Calculated properties

* MnRuIrGe [F-43m], (110) surface, 4.2 Å film: r2SCAN+rVV10 (remark: doubtful) net magnetic moment 0.78 μB/atom
* Cu1 Ge2 Pt3 Sc3 [P31m, trigonal]: r2SCAN lattice constant a 6.595 Å, lattice constant c 3.971 Å
* Ba2Pd4AuSn3 [P-4m2]: r2SCAN lattice constant a 4.731 Å, lattice constant c 10.78 Å
* (1 1 0) chalcopyrite GaAlAs2 surface [I-42d, tetragonal], 14.0 Å thick film: HSE06 ionization energy 5.57 eV
* Ba2 I1 Na1 O6 [Fm-3m, cubic]: LDA longitudinal speed of sound in a polycrystal 5.284 km/s, transverse speed of sound in a polycrystal 3.022 km/s, elastic Debye temperature 416.8 K
* Ge2 Pb1 Si5 [Fmm2, orthorhombic]: r2SCAN onset of strong absorption (10 per μm) 1.872 eV, reflectance at 589 nm 45.77 %, refractive index at 589 nm 4.957, extinction coefficient at 589 nm 1.037, refractive index at 193 nm 0.956, extinction coefficient at 193 nm 2.590
* PbPdO2 [Imma]: optB88-vdW density of states within about 0.4 eV of the Fermi level 0.106 states/eV per atom
* (1 0 0) As1 Ca2 Mg1 Sb1 surface [Cmc21, orthorhombic], 6.6 Å thick film: HSE12s+SOC electron affinity 3.37 eV
* (0 1 0) Mo6 Ti1 surface [Fmmm, orthorhombic], 11.1 Å thick film: r2SCAN mean distance to the nearest neighbour 2.669 Å, distance between the film's outermost nuclei 9.144 Å, shortest distance between two atoms 2.623 Å
* (1 0 0) Cl2 Cs2 F2 Pb1 surface [I4/mmm, tetragonal], 7.3 Å thick film: HSE06 ionization energy 5.82 eV
* (0 0 1) Al2 Co1 Hf1 surface [Cmcm, orthorhombic], 9.9 Å thick film: LDA work function 4.10 eV
* (0 1 0) Ge1 Ta1 V1 surface [Pnma, orthorhombic], 6.8 Å thick film: PBEsol work function 4.23 eV
* PdPt2Sb2 [R-3m], Si substituting for Sb, 1 in 14: r2SCAN density of states within about 0.4 eV of the Fermi level 0.370 states/eV per atom
* (11-20) K1 Se2 V1 surface [P63/mmc, hexagonal], 5.2 Å thick film: HSE06 (remark: doubtful: the cells may differ in a second way, such as a distortion that only some of them made, so their differences needn't come from the stated change) electron affinity 3.15 eV
* (10-10) Ga2 Pd1 Sr1 surface [R-3m, rhombohedral], 9.9 Å thick film: PBEsol density of states within about 0.2 eV of the Fermi level 0.577 states/eV per atom
* Mg3Si2 [P4/mbm], neutral Mg interstitial, 40-atom cell, Si-rich: r2SCAN (remark: doubtful) formation energy 1.82 eV
* Pt4 Ru1 [I4/m, tetragonal]: r2SCAN density of states within about 0.4 eV of the Fermi level 1.284 states/eV per atom
* Br4 Cr1 Li1 [P2/m, monoclinic]: HSE06 hole mass (harmonic mean over directions) 1.271 m_e, largest spin moment on one atom 3.039 μB
* (1 1 0) Pd3 Pt1 W2 surface [Pmm2, orthorhombic], 6.8 Å thick film: r2SCAN density of states within about 0.2 eV of the Fermi level 0.721 states/eV per atom
* Ga3BiSb2Se6Te3 [P31m]: HSE06+D3(BJ) (remark: doubtful: it includes the strain energy of another functional's geometry) energy of mixing from GaSbSe2Te and GaBiSe2Te in the P3m1 structure -0.413 meV/atom
* Mg5 O8 Zn3 [Pm, monoclinic], neutral O vacancy defect (VO) (site 4 of 8), supercell size: 32 atoms, reference: pure elements: PBEsol formation energy 5.58 eV
* Mo1 N1 Ti1 [P4/nmm, tetragonal]: r2SCAN formation energy -1.20 eV/atom
* Fe2 S4 V1 [Pm, monoclinic]: LDA (remark: doubtful: it includes the strain energy of another functional's geometry) formation energy -0.83 eV/atom
* Co4 Ti1 W1 [P-6m2, hexagonal], neutral Co vacancy defect (VCo) (site 2 of 3), 36-atom supercell: r2SCAN density of states within about 0.4 eV of the Fermi level 1.161 states/eV per atom, spin polarisation near the Fermi level -20.94 %, net spin moment of the cell 34.31 μB, largest spin moment on one atom 1.667 μB
* (0001) α-quartz silica surface, 5.5 Å thick film: r2SCAN surface energy 2.58 J/m2; vs experiment: SiO2 (quartz, P3121): mean surface energy = 0.78 J/m² (powder)
* Bi1 Lu2 O8 V1 [I-4, tetragonal]: r2SCAN+rVV10 (remark: doubtful: it includes the strain energy of another functional's geometry) energy of mixing from LuVO4 and LuBiO4 in the I41/a structure 28.62 meV/atom
* Pd3 Pt4 Si8 Ti1 [Pm, monoclinic], neutral Si vacancy defect (VSi) (site 2 of 8), supercell size: 32 atoms, reference: pure elements: HSE06 (remark: doubtful: it includes the strain energy of another functional's geometry) formation energy 1.07 eV
* Al1 F5 Mn1 [Cmcm, orthorhombic]: r2SCAN lattice constant a 3.588 Å, lattice constant b 9.879 Å, lattice constant c 9.504 Å; vs experiment: a = 3.584, b = 9.854, c = 9.537 Å (diffraction, on the paper's own axes)
* Ge1 S2 Sn1 Te2 [C2, monoclinic]: LDA volume 29.3 Å³/atom
* φ-AgIn2 [I4/mcm], (100) surface, 13.6 Å film: SevenNet-0 (machine-learned potential) surface energy 0.40 J/m2
* Co1 Mo2 Ni1 Si2 [R3m, rhombohedral], Zn at the Si position (ZnSi) (4-fold site), sublattice concentration 1/8: HSE06 (remark: doubtful: it includes the strain energy of another functional's geometry) substitution energy 0.84 eV
* Hf3 In1 N1 [Cmcm, orthorhombic], neutral Hf vacancy defect (VHf) (15-fold site), supercell size: 30 atoms, reference: pure elements: PET-OMAD-S (machine-learned potential) formation energy 2.74 eV